Simulation summary

Compound  Symmetry  Case  Theory  Remark  Result  observed
In3PAs2  C2, no. 5  C2 configuration, 56% heteroatomic pairs  WC  doubtful: it includes the strain energy of another functional's geometry  energy relative to the C2 order with 50% unlike pairs 0.947 meV/atom  -
HgZnS2  R3m  +3% biaxial strain in the (0001) plane, other dimensions held  PET-OMat-S (machine-learned potential)  -  lowest optical phonon at the zone centre (negative if imaginary) 43.63 cm⁻¹  -
hafnium(IV) chloride (HfCl4)  P2/c, no. 13  -  PET-OMAD-S+D3(BJ) (machine-learned potential)  -  lowest optical phonon at the zone centre (negative if imaginary) 41.11 cm⁻¹  -
lutetium rhenium iron oxide LuRe2FeO8  P2/c, no. 13  -  r²SCAN  -  largest spin moment on one atom 3.790 μB  -
zirconium chromium nitride ZrCrN2  P-6m2, no. 187  -  GGA-PBE  not the ground state  magnetic moment 0.73 μB/atom  -
potassium thallium iodide KTlI2  P-3m1, no. 164  -  GGA-PBEsol  -  hole mass (harmonic mean over directions) 1.099 m_e; shear modulus (Hill average) 5.65 GPa; Young's modulus (Hill average) 15.02 GPa; elastic constant C11 18.29 GPa; elastic constant C12 12.31 GPa  -
intermetallic LaAgZn  P-6m2, no. 187  uniaxially strained by +2% along [11-20]  revPBE+D3(BJ)  -  calculated band gap 0.00 eV  -
yttrium scandium indium nitride Y2Sc3In2N7  R3m, no. 160  -  PET-OMat-S+D3(BJ) (machine-learned potential)  -  shear modulus (Hill average) 109.4 GPa; Young's modulus (Hill average) 272.9 GPa; elastic constant C11 347.9 GPa; elastic constant C12 107.9 GPa; elastic constant C13 93.20 GPa; elastic constant C33 336.3 GPa  -
InGaPAs  P-4m2  -  HSE06@PBE  -  calculated smallest direct gap 0.864 eV  -
titanium cobalt nickel silicide TiCoNiSi6  P3m1, no. 156  [1-100] axis strained by +2%, remaining dimensions unchanged  GGA-PBEsol  -  energy relative to the unstrained cell 3.878 meV/atom; uniaxial stress, positive in tension 4.643 GPa  -
B1 indium monoarsenide  -  -  GGA-PBEsol  -  elastic constant C44 17.88 GPa; Poisson's ratio (Hill average) 0.320; longitudinal speed of sound in a polycrystal 4.009 km/s; transverse speed of sound in a polycrystal 2.062 km/s; elastic Debye temperature 243.5 K  InAs (F-43m): Poisson's ratio = 0.3, longitudinal speed of sound = 4.2 km/s, transverse speed of sound = 2.35 km/s; InAs (sphalerite, F-43m): Debye temperature = 249 K
InGa5As5Sb  P3m1, no. 156  -  MACE-MPA-0 (machine-learned potential)  -  volume 25.8 Å³/atom  -
Y2InGaO6  R3  at 12 GPa  GGA-PBEsol  -  calculated band gap 3.09 eV  -
Ni3GeSi2  Pm  +2% uniaxial strain along [001], other dimensions held  r²SCAN  -  density of states within about 0.4 eV of the Fermi level 0.302 states/eV per atom; energy relative to the unstrained cell 4.224 meV/atom; uniaxial stress, positive in tension 5.462 GPa  -
ordered ZrGe0.5Si0.5O4  I-4, no. 82  -3% (001) biaxial strain, out-of-plane dimension fixed  GGA-PBE  -  energy relative to the unstrained cell 35.28 meV/atom; mean in-plane stress, positive in tension -19.27 GPa  -
indium(II) sulfide (InS)  Fm-3m, no. 225  -  GGA-PBE  -  bulk modulus 57 GPa  -
Bi3SbSe3Te3  R3m, no. 160  applied [11-20]–[1-100] shear of +4.5%  HSE03  -  calculated smallest direct gap 0.286 eV  -
NaSbTe2  R-3m, no. 166  [0001] axis strained by +3.6%, remaining dimensions unchanged  LDA  -  energy relative to the unstrained cell 4.716 meV/atom; uniaxial stress, positive in tension 1.469 GPa  -
calcium trisulfide (CaS3)  Pmm2, no. 25  at 1 GPa  GGA-PBE  -  mean Fermi velocity 13.10 10⁵ m/s  -
rutile-type zirconium(IV) oxide  -  under biaxial strain of -2.25% in the (001) plane  PET-OMat-S+D3(BJ) (machine-learned potential)  -  volume 12.5 Å³/atom  unstrained ZrO2 (P21/c): volume = 11.72 Å³/atom (diffraction)
aurous chloride (AuCl)  I4/mmm, no. 139  -  r2SCAN+D3(BJ)  -  density 9.120 g/cm³; mean distance to the nearest neighbour 2.637 Å; lattice constant a 3.715 Å; lattice constant c 12.26 Å; mean distance from the Au site to its 2 nearest neighbours 2.637 Å  AuCl (orthorhombic): density = 7.6 g/cm³ (298 K)
ordered CdS0.25Se0.5Te0.25  Pm, no. 6  under biaxial strain of +2.25% in the (010) plane  HSE  -  calculated smallest direct gap 1.128 eV  -
intermetallic Ca2AuAg  Fm-3m, no. 225  -  LDA  -  formation energy -0.57 eV/atom  -
vacancy-ordered double perovskite cesium chlorostannate  Fm-3m, no. 225  -  LDA  without LO-TO splitting  highest zone-center phonon 302 cm-1  highest zone-centre phonon = 308 cm⁻¹ (vacancy-ordered double perovskite, powder, Raman spectroscopy)